{"formula": "YPdTlO4", "sg": "I4mm, No. 107", "xc": "MACE-MPA-0 (machine-learned potential)", "remark": "without LO-TO splitting", "highest zone-center phonon frequency [cm-1]": 603}
{"formula": "GaAl2As3", "sg": "Imm2, No. 44", "xc": "LDA", "remark": "without LO-TO splitting", "highest zone-center phonon frequency [cm-1]": 365}
{"formula": "Sn3Si5", "sg": "Cmm2", "xc": "PBEsol", "remark": "without LO-TO splitting", "highest zone-center phonon frequency [cm-1]": 428}
{"formula": "HfZrNbN3", "sg": "P3m1, No. 156", "xc": "PET-OMat-S (machine-learned potential)", "remark": "without LO-TO splitting", "highest zone-center phonon frequency [cm-1]": 520}
{"formula": "CuFeI4", "sg": "Cm, No. 8", "xc": "LDA", "remark": "doubtful; without LO-TO splitting", "highest zone-center phonon frequency [cm-1]": 204}
{"formula": "K2TaBiO6", "sg": "Amm2", "xc": "MACE-MPA-0 (machine-learned potential)", "remark": "without LO-TO splitting", "highest zone-center phonon frequency [cm-1]": 695}
{"formula": "dimagnesium silicate (Mg2SiO4)", "sg": "Fd-3m, No. 227", "xc": "PBEsol", "remark": "without LO-TO splitting", "highest zone-center phonon frequency [cm-1]": 810, "experimental value": "highest zone-centre phonon 837 cm⁻¹ (spinel, powder, micro-Raman)"}
{"formula": "Zn2HfSiO6", "sg": "R3, No. 146", "xc": "SevenNet-l3i5 (machine-learned potential)", "remark": "without LO-TO splitting", "highest zone-center phonon frequency [cm-1]": 672}
{"formula": "tetragonal perovskite monostrontium ruthenate", "sg": "I4/mcm, No. 140", "xc": "MACE-MPA-0 (machine-learned potential)", "remark": "without LO-TO splitting", "highest zone-center phonon frequency [cm-1]": 594}
{"formula": "PtAg3", "sg": "Pm-3m", "case": "+2.25% biaxial strain in the (001) plane", "xc": "PBE", "remark": "without LO-TO splitting", "highest zone-center phonon frequency [cm-1]": 172}
{"formula": "LiAu3O2", "sg": "R-3m, No. 166", "xc": "SevenNet-l3i5 (machine-learned potential)", "remark": "without LO-TO splitting", "highest zone-center phonon frequency [cm-1]": 658}
{"formula": "Cs2InYBr6", "sg": "Fm-3m, No. 225", "case": "in the Cs2NaYBr6 lattice", "xc": "PBE", "remark": "without LO-TO splitting", "highest zone-center phonon frequency [cm-1]": 216}
{"formula": "wurtzite indium monophosphide", "case": "-0.8% [1-100] uniaxial strain", "xc": "SevenNet-l3i5 (machine-learned potential)", "remark": "without LO-TO splitting", "highest zone-center phonon frequency [cm-1]": 333, "experimental value": "unstrained InP (zinc blende (B3), F-43m): highest zone-centre phonon 306.9 cm⁻¹ (confocal micro-Raman)"}
{"formula": "Sc2Pd3Al3", "sg": "P-4m2, No. 115", "xc": "PBEsol", "remark": "without LO-TO splitting", "highest zone-center phonon frequency [cm-1]": 356}
{"formula": "Ni6MoSi6", "sg": "P6/mmm, No. 191", "case": "under biaxial strain of +2.4% in the (0001) plane, other dimensions fixed", "xc": "PBE", "remark": "without LO-TO splitting", "highest zone-center phonon frequency [cm-1]": 435}
{"formula": "Cd2AsI", "case": "sheet, on the lattice of Cd2AsBr", "xc": "PET-OMat-S (machine-learned potential)", "remark": "without LO-TO splitting", "highest zone-center phonon frequency [cm-1]": 203}